Within LDA, a neutral Mg vacancy in MgIr2O4 (Fd-3m) (28-atom cell) is found to have a calculated largest energy gap near the Fermi level of 0.538 eV and a calculated E$_{LUMO}$ − E$_{HOMO}$ of 0.000 eV. Within r2SCAN+rVV10, WMoSe2S2 (P-6m2) is found to have a calculated largest energy gap near the Fermi level of 1.008 eV and a calculated E$_{LUMO}$ − E$_{HOMO}$ of 1.008 eV. In the lab, WMoSe2S2 (alloy, P63/mmc) shows an optical gap of 1.74 eV (nanostructure, UV-Vis absorbance). Within HSE06@PBE, a neutral O vacancy defect (next to 1 Ga) in InGa$_{2}$AlO$_{6}$ (Cm) (30-atom cell) is found to have a calculated largest energy gap near the Fermi level of 3.098 eV and a calculated E$_{LUMO}$ − E$_{HOMO}$ of 3.098 eV. Within HSEsol, neutral In on the Al site in Cu$_{2}$InAlO$_{4}$ (P$\bar{3}$m1) (32-atom cell) is found to have a calculated largest energy gap near the Fermi level of 1.954 eV and a calculated E$_{LUMO}$ − E$_{HOMO}$ of 1.954 eV. ordered AlP$_{0.6}$As$_{0.4}$ (R3m) was studied in HSE06@PBE, where its calculated largest energy gap near the Fermi level equals 2.029 eV and its calculated E$_{LUMO}$ − E$_{HOMO}$ equals 2.029 eV. A two-dimensional structure of GeSb$_{2}$S$_{2}$Te$_{2}$ was studied in LDA, where its calculated largest energy gap near the Fermi level equals 0.241 eV and its calculated E$_{LUMO}$ − E$_{HOMO}$ equals 0.241 eV. A neutral Br-on-S antisite (6-fold site) in Mo2SBr2 (Cmcm) (30-atom cell) was studied in LDA, where its calculated largest energy gap near the Fermi level equals 0.921 eV and its calculated E$_{LUMO}$ − E$_{HOMO}$ equals 0.000 eV. When Mo2SBr2 (Cmcm) is measured, the band gap is 1.64 eV (single crystal, direct, freshly cleaved bulk crystal surface, p-type, scanning tunneling spectroscopy). A neutral Pb vacancy in PbSnS2 (Amm2) (24-atom cell) was studied in LDA, where its calculated largest energy gap near the Fermi level equals 0.683 eV and its calculated E$_{LUMO}$ − E$_{HOMO}$ equals 0.000 eV. Experimentally, undoped PbSnS2 (Pnma) has an optical gap of 1.05 eV. Within LDA, Te substituting for P (site 1 of 4) in InGa3P4 (R3m) (1 in 16) is found to have a calculated largest energy gap near the Fermi level of 0.738 eV and a calculated E$_{LUMO}$ − E$_{HOMO}$ of 0.000 eV. Within PBE, neutral S on the Se site in ordered ZnS$_{0.5}$Se$_{0.5}$ (R3m) (28-atom cell) is found to have a calculated largest energy gap near the Fermi level of 1.404 eV and a calculated E$_{LUMO}$ − E$_{HOMO}$ of 1.404 eV. Neutral Cd on the Mg site (site 2 of 3) in Mg$_{5}$CdO$_{6}$ (C2/m) (36-atom cell) was studied in HSE06@PBE, where its calculated largest energy gap near the Fermi level equals 4.049 eV and its calculated E$_{LUMO}$ − E$_{HOMO}$ equals 4.049 eV. Neutral Se on the Hf site in a sheet of HfZrTiSe$_{6}$ (36-atom cell) was studied in revPBE, where its calculated largest energy gap near the Fermi level equals 0.370 eV and its calculated E$_{LUMO}$ − E$_{HOMO}$ equals 0.370 eV. A neutral Ge vacancy defect (site 1 of 2) in ScGe$_{2}$SbTe$_{5}$ (P3m1) (36-atom cell) was studied in LDA, where its calculated largest energy gap near the Fermi level equals 0.499 eV and its calculated E$_{LUMO}$ − E$_{HOMO}$ equals 0.000 eV. Within PBE, InGaSc2N4 (P3m1) is found to have a calculated largest energy gap near the Fermi level of 1.341 eV and a calculated E$_{LUMO}$ − E$_{HOMO}$ of 1.341 eV. An I-on-Se substitution (site 1 of 3) in ordered SnS$_{1.25}$Se$_{0.75}$ (P1) (1 in 6) was studied in rev-vdW-DF2, where its calculated largest energy gap near the Fermi level equals 0.614 eV and its calculated E$_{LUMO}$ − E$_{HOMO}$ equals 0.000 eV. As measured, undoped SnS1.25Se0.75 (alloy, P-3m1) has an optical gap of 1.71 eV (300 K, piezoreflectance). Within HSE06@PBE, a neutral Al-on-Ga antisite (next to 2 N and 2 P) in Ga3Al3NP5 (Cm) (36-atom cell) is found to have a calculated largest energy gap near the Fermi level of 0.848 eV and a calculated E$_{LUMO}$ − E$_{HOMO}$ of 0.848 eV.